Calculated properties

When ordered Cs$_{0.5}$Rb$_{1.5}$KAs (space group P3m1) (+2% strain applied along the [0001] axis) is calculated with SevenNet-0 (machine-learned potential), the volume is 44.0 Å³/atom.
When IrLi$_{2}$Sb (space group F-43m) is calculated with DFT-r2SCAN, the volume is 15.0 Å³/atom.
When AlBAs$_{2}$ (space group P-4m2) (ε$_{biax}$ = -0.75% in the (001) plane) is calculated with optB88-vdW, the volume is 18.4 Å³/atom.
In the lab, unstrained Cu3PSe4 (Pmn21) shows a volume of 20.45 Å³/atom (diffraction). When Cu$_{3}$PSe$_{4}$ (space group P-43m) (ε$_{biax}$ = -0.5% in the (001) plane) is calculated with DFT-r2SCAN, the volume is 20.4 Å³/atom.
When CrNb$_{5}$ (space group Cmmm) (external pressure of 15 GPa) is calculated with HISS, the volume is 15.7 Å³/atom.
We ran PET-OMAD-S+D3(BJ) (machine-learned potential) on Ga$_{5}$BAs$_{6}$ (space group Pmm2) and found that its volume is 20.3 Å³/atom.
When ordered W$_{0.5}$Mo$_{0.5}$Pt (space group P4/mmm) is calculated with SOGGA, the volume is 14.9 Å³/atom.
We ran DFT-PBEsol on Bi$_{3}$Zn$_{4}$Ba$_{2}$P (space group C222) (ε$_{biax}$ = +3% in the (001) plane) and found that its volume is 26.2 Å³/atom.
When Hf4AuGeC2 (space group P-6m2) is calculated with PET-OMAD-S (machine-learned potential), the volume is 15.8 Å³/atom.
We ran DFT-PBEsol on ordered Zr$_{0.5}$Hf$_{1.5}$AlC (space group P3m1) and found that its volume is 16.5 Å³/atom.
We ran SevenNet-0 (machine-learned potential) on AgRuMgSi (space group F-43m) and found that its volume is 14.8 Å³/atom.
When Zr$_{2}$CO (space group R-3m) is calculated with DFT-HSE06, the volume is 12.5 Å³/atom.